Compound & Symmetry & System & experiment & Functional & V/N [Å³ per atom] \\
\hline
MgTiTe$_2$ & P6$_3$/mmc & - & - & mBEEF & 24 \\
cubic double perovskite barium gadolinium niobate & - & - & Ba2GdNbO6 (I4/m): volume = 15.33 Å³/atom (diffraction) & DFT (PBEsol) & 15 \\
Pd$_8$Ag & I4/mmm & - & - & GFN1-xTB (tight binding) & 16 \\
KNaSrCaI$_6$ & R3 & - & - & hybrid DFT (HSE06) & 44 \\
ScInAl$_2$N$_4$ & Cmmm & under 3 GPa pressure & - & DFT (r2SCAN) & 10 \\
La$_2$NAs & P4/mmm & - & - & MACE-MPA-0 (machine-learned potential) & 24 \\
PbTi$_3$O$_7$ & P2$_1$/m & - & - & DFT (PBEsol) & 12 \\
COS & R3m & - & - & DFT (LDA) & 18 \\
Pt$_3$AgCd$_2$ & P4/mmm & - & - & DFT (r2SCAN) & 17 \\
C$_2$H$_6$Cl$_5$SeTa & Cmc2$_1$ & (001) in-plane biaxial strain of -2% & - & HSE06+D3 & 18 \\
La$_9$Ni$_2$Sn$_3$ & P$\bar{3}$m1 & - & - & PET-OMat-S (machine-learned potential) & 31 \\
InAl$_2$C & P6$_3$/mmc & under 2 GPa pressure & - & PBEsol+D3(BJ) & 14 \\